DFT results

compound, symmetry, system, functional, remark, result, measured
ordered Cs0.5Rb0.5CdP, P4mm, -, HSE06, doubtful: it includes the strain energy of another functional's geometry, ΔE_f -0.37 eV/atom, -
Mg2Ge2PBi3, C2, +2.25% shear strain between [001] and [010], r²SCAN, -, ⟨d_NN⟩ 2.550 Å; shortest center-to-vertex distance in the Ge coordination polyhedron 2.362 Å; first-shell Ge bond distance (max.) 2.368 Å, -
Cd3PClI2, Pm, -, PBEsol, -, calculated band gap E_g 1.15 eV, -
Ca2Co3Zn, R-3m, -, r²SCAN, without LO-TO splitting, highest phonon wavenumber at q = 0 (without LO–TO splitting) 233 1/cm, -
ScSBr, C2/m, -, DD-PBE0, -, calculated minimum direct band gap 4.477 eV, -
Sc2AlGaN4, C2/m, -, r²SCAN, -, shortest center-to-vertex distance in the N coordination polyhedron 2.093 Å; first-shell N bond distance (max.) 2.218 Å, -
MgAgAs-type PtTiGe, -, -, HSE06, -, lowest zone-center optical phonon frequency (negative if imaginary) 204.1 1/cm, -
ordered Cd0.25Hg0.75Se0.5S0.25Te0.25, Cm, -, WC, -, mixing energy relative to CdHg3Se3Te and CdHg3S3Te in the R3m structure 1.939 meV/atom; frequency of the highest optical mode at Γ in the computed cell 271.5 1/cm, -
WO3, Pbcm, -1.5% uniaxial strain along [100], PBEsol, -, calculated band gap E_g 1.19 eV, unstrained WO3 (P21/c): band gap = 2.8 eV (approximate)
Ag2CoSn, P63/mmc, -, MACE-MPA-0 (machine-learned potential), -, ΔE_f 0.19 eV/atom, -
As3GaN4, P3m1, -, WC, doubtful: it includes the strain energy of another functional's geometry, ΔE_f 0.63 eV/atom, -
TlSe-type In0.5Ga0.5Se, -, -, PBEsol, -, average volume per atom 24.8 Å³/atom, -
RbNa2SbSeS3, Cm, on the lattice of CsNa2SbSeS3, r²SCAN, -, total (electronic + ionic) dielectric constant 7.5, -
antifluorite dimagnesium silicide, -, +3% (110) biaxial strain, HSE06, -, calculated band gap E_g 0.36 eV, "unstrained Mg2Si (cubic, Fm-3m): band gap = 0.77 eV"
rhombohedral cadmium metastannate, -, -0.75% [11-20] uniaxial strain, evGW0@r2SCAN, -, calculated band gap E_g 2.71 eV, "unstrained CdSnO3 (ilmenite, R-3): band gap = 3.07 eV"
GaZnAsO, Pca21, -, r²SCAN, without LO-TO splitting, highest phonon wavenumber at q = 0 (without LO–TO splitting) 486 1/cm, -
cuprous nitride, P6322, -, r²SCAN, -, average volume per atom 10.8 Å³/atom, Cu3N (Pm-3m): volume = 13.87 Å³/atom (diffraction)
AgSbS, Pnma, -, r²SCAN, -, ΔE_f -0.14 eV/atom, -
SrAs2Se4, P1, -, PET-OMAD-S (machine-learned potential), -, Debye temperature from elastic constants 144.5 K, -
SbGaS3, R3c, -, PBEsol, -, ΔE_f -0.38 eV/atom, -
Cu2Ni3Sn2, R-3m, -, r2SCAN+rVV10, -, average DOS within approximately ±0.2 eV of the Fermi level 0.466 states/eV per atom, -
1T-niobium(IV) selenide, -, "uniaxial [1-100] strain of +1.5%, laterally clamped", vdW-DF-cx, -, average DOS within approximately ±0.2 eV of the Fermi level 0.621 states/eV per atom; Fermi-surface average of v_F 4.412 10⁵ m/s; E(ε) − E(0) 2.183 meV/atom; uniaxial stress σ (positive in tension) 1.877 GPa, -
Sr2Mg3O5 (strontium magnesium oxide), Immm, -0.8% [001] uniaxial strain, HSE06, -, lowest zone-center optical phonon frequency (negative if imaginary) -105.0 1/cm, -
orthorhombic gadolinium scandium oxide, -, "uniaxial [100] strain of +3%, laterally clamped", B1WC, -, highest spin magnetic moment among all atomic sites 6.835 Bohr magnetons, -